Simulation summary

alpha-GaLiO₂ (R3̄m), +2.4% uniaxial strain along [11-20] | PBE0@PBE | computed band gap 6.3 eV; vs measured: unstrained GaLiO2 (Pna21): band gap 5.6 eV (powder, optical band gap)
BiHfBaNaO₆ (F4̄3m), -2.25% uniaxial strain along [110] | HSE06@PBE | computed band gap 3.3 eV
β-GeTe | LDA (VWN) | computed band gap 0.3 eV; vs measured: GeTe (R3m): optical gap 0.8 eV (crystalline, approximate absorption edge, probably Burstein-shifted above the true gap)
SnI2 (R-3m), on the lattice of PbI2 | r2SCAN+rVV10 | computed band gap 2.0 eV; vs measured: unstrained SnI2 (C2/m): band gap 2.4 eV
Ta2MoWSi8 (C222) | DFT (PBE) | computed band gap 0.0 eV
Hg3Zn5Se8 (Pm), -1% biaxial strain in the (001) plane | DFT (PBE) | computed band gap 0.0 eV
ZrSiO₄ (C2) | HSE03 | computed band gap 6.1 eV; vs measured: ZrSiO4 (I41/amd): band gap 7.1 eV (estimate from synchrotron-excited luminescence spectra)
SnSi₅ (P3m1), -1.2% biaxial strain in the (0001) plane | hybrid DFT (HSE06) | computed band gap 0.6 eV
ScInSeTe₂ (R3m) | DFT (LDA) (remark: doubtful: the gap is so narrow that the bands may be crossed or inverted) | computed band gap 0.1 eV
Cu₆PtRh (P6̄m2), +1% biaxial strain in the (10-10) plane | DFT (PBE) | computed band gap 0.0 eV
layered hexagonal AlN (P6₃/mmc) | GW (G0W0@LDA) | computed band gap 4.8 eV; vs measured: AlN (wurtzite, P63mc): band gap 6.2 eV (298 K)
VTi₂HfO₈ (Cmmm), +1.6% biaxial strain in the (010) plane | DFT (PBE) | computed band gap 0.0 eV
PtBaO₂ (R3̄m) | DFT (PBE) | computed band gap 0.0 eV
Al₃NiRhPt (P3m1) | DFT (PBE) | computed band gap 0.0 eV
Pd₃Co₅ (Pm), -0.5% biaxial strain in the (100) plane | DFT (PBEsol) | computed band gap 0.0 eV
Mo₂WS₄Se₂ (P3m1), +0.75% uniaxial strain along [1-100] | PBE0@PBE | computed band gap 1.8 eV
Al₂Ga₃ScN₆ (P3m1) | DFT (PBEsol) | computed band gap 2.6 eV
SnO₂ (P4₂/mnm), on the lattice of VO2 | DFT (PBEsol) | computed band gap 3.7 eV; vs measured: unstrained SnO2 (tetragonal, P42/mnm): band gap 3.54 eV (300 K)
Au₂Sc (P6/mmm), at 3 GPa | WC | computed band gap 0.0 eV
HfAl₂PbO₆ (I4̄2m) | DFT (PBEsol) | computed band gap 2.4 eV
CuAu-ordered Ga₀.₅Al₀.₅As | PBE0 | computed band gap 2.2 eV
ordered W₀.₇₅Mo₀.₂₅Se₂ (P6̄m2) | DFT (PBE) | computed band gap 0.8 eV
3R-MoSe₂ (R3m), -3% biaxial strain in the (0001) plane, other dimensions held | GLLB-SC | computed band gap 1.2 eV; vs measured: MoSe2 (3-layer polytype, R3m): optical gap 1.4 eV (nanostructure, 2 layers, 4 K, photoluminescence)
AlGa₂YP₄ (Pm) | HSE06@PBE | computed band gap 1.7 eV